* SrTiGeO5 in P2_1/c, +1.2% biaxial strain in the (001) plane: GGA-PBEsol volume 13 Å³ per atom [observed: unstrained SrTiGeO5 (P21/c): volume 12.75 Å³/atom (diffraction)]
* CsKH2F4 in I422, +0.8% biaxial strain in the (001) plane: GGA-PBEsol volume 16 Å³ per atom
* NiBe3 in Pm-3m: PET-OMat-S (machine-learned potential) bulk modulus 166 GPa
* In3AlO6 in R3: MACE-MPA-0 (machine-learned potential) (remark: without LO-TO splitting) highest zone-center phonon frequency 607 cm⁻¹
* Mn3SnC in Pm-3m: r²SCAN density of states within about 0.2 eV of the Fermi level 0.579 states/eV per atom, spin polarisation near the Fermi level -14.57 %, largest spin moment on one atom 3.635 μB [observed: ordered moment 2.4 μB (cubic antiperovskite, powder, for Mn, neutron diffraction)]
* NbSSe in P-3m1: r2SCAN+rVV10 density of states within about 0.2 eV of the Fermi level 0.850 states/eV per atom
* SnSi4C5 in I-4m2, +1.5% biaxial strain in the (001) plane: GGA-PBE energy relative to the unstrained cell 5.774 meV/atom, mean in-plane stress, positive in tension 5.307 GPa
* Cs2SnPbCl3Br3 in Pm, at 1.5 GPa: LAK hole mass (harmonic mean over directions) 0.219 m_e
* InPb4Te5 in I4/mmm: GFN1-xTB (tight binding) volume 29 Å³ per atom
* Ga2NP in P-3m1: LDA (remark: doubtful: it includes the strain energy of another functional's geometry) formation energy 0.1 eV per atom
* Pt3PdGe2Si2 in Pm, +0.8% uniaxial strain along [001]: r²SCAN calculated band gap 0.0 eV
* HfZrFeAl in F-43m: PET-OMat-S (machine-learned potential) lowest optical phonon at the zone centre (negative if imaginary) 73.28 cm⁻¹
* CrMoN2 in P-3m1, P-3m1 order with 12% unlike pairs: MACE-MPA-0 (machine-learned potential) shear modulus (Hill average) 168.4 GPa, Young's modulus (Hill average) 437.3 GPa, highest zone-centre vibration of the computed cell 596.6 cm⁻¹, energy relative to the P3m1 order with 12% unlike pairs -2.615 meV/atom, Poisson's ratio (Hill average) 0.298, longitudinal speed of sound in a polycrystal 8.612 km/s
* In2GaAlO6 in P-6m2: PW91 calculated smallest direct gap 2.198 eV
* zinc-blende CdS in F-43m, at 8 GPa: GGA-PBEsol volume 22 Å³ per atom [observed: CdS (F-43m) at ambient pressure: volume 24.81 Å³/atom (diffraction)]
* PbGe7 in P3m1, +2% uniaxial strain along [0001], other dimensions held: GGA-PBE density of states within about 0.2 eV of the Fermi level 0.156 states/eV per atom, energy relative to the unstrained cell 3.552 meV/atom, uniaxial stress, positive in tension 2.164 GPa